First-principles data

We ran WC on CrCu5 [Cmmm] and found that its theoretical bandgap energy is 0.0 eV.
When MgZn3O4 [Cmmm] (uniaxial strain ε = -1.2% along [100]) is calculated with RS-DDH, the theoretical bandgap energy is 3.5 eV. Measurements on MgZn3O4 (alloy, P63mc) find a band gap of 3.83 eV (film, optical absorption).
When RbNa2BN2 [I4/mmm] is calculated with TASK, the theoretical bandgap energy is 4.4 eV.
We ran HSE on YFeAl2 [Cmcm] and found that its theoretical bandgap energy is 0.0 eV.
We ran r2SCAN+SOC on ZrV2C2 [R-3m] and found that its theoretical bandgap energy is 0.0 eV.
When Li2BiSbS4 [P2/m] is calculated with DFT-LDA, the theoretical bandgap energy is 1.0 eV.
We ran MS2 on TaNbMoRh [F-43m] and found that its theoretical bandgap energy is 0.0 eV.
We ran HSE on HgGa2Se2 [R-3m] and found that its theoretical bandgap energy is 2.0 eV.